DFT results

PBE gives ScTaV$_{4}$ [F-43m] a density of states within about 0.2 eV of the Fermi level of 2.317 states/eV per atom.

PET-OMAD-S (machine-learned potential) predicts that ScGa$_{2}$Al$_{3}$N$_{6}$ [P3m1] has a shear modulus (Hill average) of 82.12 GPa, a Young's modulus (Hill average) of 213.9 GPa, an elastic constant C11 of 318.1 GPa, an elastic constant C12 of 125.3 GPa, an elastic constant C13 of 103.6 GPa and an elastic constant C33 of 321.7 GPa.

SevenNet-0 (machine-learned potential) predicts that L12 Ni$_{3}$Si has a volume of 10.7 Å³ per atom.

PBE+U predicts that Mn$_{4}$TiSnO$_{8}$ [I-4m2] has a largest spin moment on one atom of 4.590 μB.

LDA gives Mg$_{2}$PtSi [P6$_{3}$/mmc] a volume of 16.4 Å³ per atom. Experimentally, it has a volume of 16.73 Å³/atom (diffraction).

PET-OMat-S (machine-learned potential) gives MnPdPtNi [Pmmm] a lowest optical phonon at the zone centre (negative if imaginary) of 119.8 cm⁻¹.

r²SCAN predicts that RbTiV2O7 [P2/c] has a net magnetic moment of 0.09 μB per atom.

WC predicts that ScAlO$_{3}$ [R3c] (under 2 GPa) has a computed band gap of 4.72 eV.

HSEsol predicts that a sheet of SnSSe (remark: doubtful) has an electron affinity of 5.78 eV.

PBEsol gives TiSi [Cmmm] (+0.8% biaxial strain in the (010) plane) a lattice constant a of 3.660 Å, a lattice constant b of 4.063 Å, a lattice constant c of 3.816 Å, a density of 4.446 g/cm³, a mean distance to the nearest neighbour of 2.644 Å and a shortest distance from Si to its first shell of neighbours of 2.644 Å. As measured, unstrained TiSi (Pnma) has a density of 4.21 g/cm³ (X-ray).

AM05 gives Mg4NSbCl2 [I-4m2] a formation energy of -0.86 eV per atom.

LAK predicts that FeSi [Fm-3m] (remark: not the ground state; doubtful: it includes the strain energy of another functional's geometry) has a formation energy of 0.70 eV per atom. In the lab, FeSi (cubic, P213) shows a formation enthalpy of -0.417 eV/atom.

LDA gives Y$_{2}$ScInN$_{4}$ [Cmme] (remark: doubtful: it includes the strain energy of another functional's geometry) a formation energy of -1.79 eV per atom.

rVV10 gives SnMoS$_{3}$Se [P3m1] (under 6 GPa) a lattice constant a of 3.498 Å, a lattice constant c of 11.16 Å, a density of 5.475 g/cm³, a mean distance to the nearest neighbour of 2.527 Å, a shortest distance from S to its first shell of neighbours of 2.472 Å and a longest distance from S to its first shell of neighbours of 2.543 Å.

PBE gives YSc$_{3}$Al$_{2}$N$_{6}$ [Cm] (-0.5% uniaxial deformation along [001]) a volume of 11.5 Å³ per atom.

PBEsol gives InGaP$_{2}$ [P3m1] (ε$_{biax}$ = -0.8% in the (0001) plane) (remark: doubtful: the pseudopotential, basis or grid may have caused an error) a lowest optical phonon at the zone centre (negative if imaginary) of 60.23 cm⁻¹.

PBE+D3 gives zinc-blende SnSi (ε$_{biax}$ = -1.5% in the (111) plane) a volume of 27.3 Å³ per atom.

PBE+D4 predicts that trigonal Te [P3$_{1}$21] (remark: doubtful: the gap is so narrow that the bands may be crossed or inverted) has a computed smallest direct gap of 0.045 eV. In experiments on it, the band gap is 0.33 eV (0 K, direct).

PET-MAD-S 1.6 (machine-learned potential) predicts that Au7In3Sn2Bi3 [P3m1] (remark: without LO-TO splitting) has a highest zone-center phonon frequency of 141 cm⁻¹.

optB88-vdW gives Zn$_{3}$S$_{2}$Se [P3m1] (ε$_{biax}$ = +4.5% in the (0001) plane) a hole mass (harmonic mean over directions) of 0.359 m_e, an energy relative to the unstrained cell of 32.27 meV/atom and a mean in-plane stress, positive in tension of 5.094 GPa.

SevenNet-l3i5 (machine-learned potential) predicts that Sr$_{2}$PtTeO$_{6}$ [C2/m] has a volume of 16.6 Å³ per atom.

PBE+D3(BJ) gives PbSnP$_{2}$ [R3m] (ε$_{biax}$ = +3% in the (0001) plane) a strain normal to the (0001) plane of -1.298 %.

PET-OMat-S (machine-learned potential) predicts that NaFeP$_{2}$S$_{7}$ [C2] has a shear modulus (Hill average) of 8.02 GPa, a Young's modulus (Hill average) of 20.57 GPa, a Poisson's ratio (Hill average) of 0.282, a longitudinal speed of sound in a polycrystal of 3.437 km/s, a transverse speed of sound in a polycrystal of 1.894 km/s and an elastic Debye temperature of 215.9 K.

LDA gives Y$_{2}$HfNb [Pmm2] a computed band gap of 0.00 eV.